Computed values

## monoclinic bismuth copper tin telluride (BiCuSnTe3) (P21/m, #11)
r2SCAN+rVV10 results
theoretical bandgap energy: 0.00 eV

## monoclinic tantalum(V) fluoride (TaF5) (Cc, #9)
r2SCAN+rVV10 results
electron m* (∥ c): 1.9 m₀

## C8H2O4F4·2H2O (P21/c)
r2SCAN+rVV10 results
volume per atom: 9.5 A^3/atom
measured: volume = 10.53 Å³/atom (293 K, diffraction)

## Mn3Fe3Te2O16 (P1)
r2SCAN+U shifted to the HSE06 gap results
theoretical absorption onset relative to the band gap: 0.35 eV
photon energy at which the direct absorption coefficient reaches 10 μm⁻¹: 3.69 eV
direct contribution to the absorption coefficient at 589 nm: 0.00 per μm
theoretical maximum power conversion efficiency of a 0.5 μm thick solar cell from direct absorption: 12.2 %

## orthorhombic zinc phosphinate (Zn(H2PO2)2) (Pmma, #51)
GW (G0W0@r2SCAN) results
theoretical smallest direct gap: 7.67 eV
spectral weight of the quasiparticle peak at the VBM: 0.80
quasiparticle residue at the bottom of the conduction band: 0.86
theoretical band gap with SOC: 7.38 eV
theoretical direct band gap with SOC: 7.67 eV

## tetragonal iron gallium silicide (Fe6GaSi) (P4/mmm, #123)
DFT (r2SCAN) results
nearest-neighbour Fe–Fe distance: 2.46 angstrom
Fe–Si nearest-neighbor distance: 2.46 angstrom
Fe–Ga nearest-neighbor distance: 2.51 angstrom

## ScRh4In3 (I4/mmm)
DFT (r2SCAN) results
unscreened free-carrier plasma energy ħω_p: 3.92 eV
lowest of the three principal unscreened plasma energies: 3.12 eV
lowest plasmon excitation energy: 13.09 eV
solar-weighted absorptance of an optically thick sample: 49 %
T_lum (film thickness 10 nm): 27 %
hyperbolic bandwidth: 0.00 eV

## rhombohedral RhPt3Al4 intermetallic (R3, #146)
DFT (r2SCAN) results
ε″ (interband, 3 eV): 13
ε″ (interband, 5 eV): 7.7

## monoclinic scandium zirconium tantalum nitride (Sc3Zr2TaN6) (C2/m, #12)
DFT (r2SCAN) results
density of states at the Fermi level with spin-orbit coupling: 0.27 per eV per atom
cohesive energy with SOC: 6.92 eV atom⁻¹

## hexagonal Hf3GeN2 (P63/mmc, #194)
DFT (r2SCAN) results
bulk modulus B0: 207 GPa

## NiRuCuSi (F-43m)
DFT (r2SCAN) results
Ni–Si nearest-neighbor distance: 2.47 angstrom
Ru–Cu nearest-neighbor distance: 2.47 angstrom

## Ti5Ru4Ir (P4/mmm)
DFT (r2SCAN) results
magnetization: 0.013 T
spin polarization at the Fermi level: 11 %